Computed values

* Rb₅RaK₄Cu₂Sb₄ (Cm), distant pair: TM calculated max. energy gap near EF 0.928 eV, calculated electronic gap between occupied and empty levels 0.000 eV
* InAl4As2Sb3 (Cm): HISS calculated max. energy gap near EF 1.731 eV, calculated electronic gap between occupied and empty levels 1.731 eV
* Cd₃Zn₃SSe₅ (P1): HSE06 calculated max. energy gap near EF 1.955 eV, calculated electronic gap between occupied and empty levels 1.955 eV
* Sb₂S₂Se (C2/m): LDA (remark: doubtful: it relaxed to a cell whose proportions differ from the given one's by over 8%) calculated max. energy gap near EF 0.320 eV, calculated electronic gap between occupied and empty levels 0.320 eV [measured: Sb2S2Se (alloy, Pnma): band gap 1.42 eV (film, optical transmission)]
* NiN₂S₂ (C2/m), neutral V(N) defect, 35-atom supercell: rVV10 (remark: doubtful: the moment doesn't fit the electron count, so bands are partly filled on this k-mesh) calculated max. energy gap near EF 0.207 eV, calculated electronic gap between occupied and empty levels 0.000 eV
* In₄Al₃As₄Sb₃ (Imm2), neutral Sb(As) defect (site 1 of 4), 28-atom supercell: HSE06 calculated max. energy gap near EF 0.829 eV, calculated electronic gap between occupied and empty levels 0.829 eV
* TeSeO₄ (Cc): PBEsol (remark: doubtful: it relaxed to a cell whose proportions differ from the given one's by over 8%) calculated max. energy gap near EF 2.732 eV, calculated electronic gap between occupied and empty levels 2.732 eV
* francium zinc fluoride Fr₂ZnF₄ (I4/mmm): TPSSh calculated max. energy gap near EF 5.581 eV, calculated electronic gap between occupied and empty levels 5.581 eV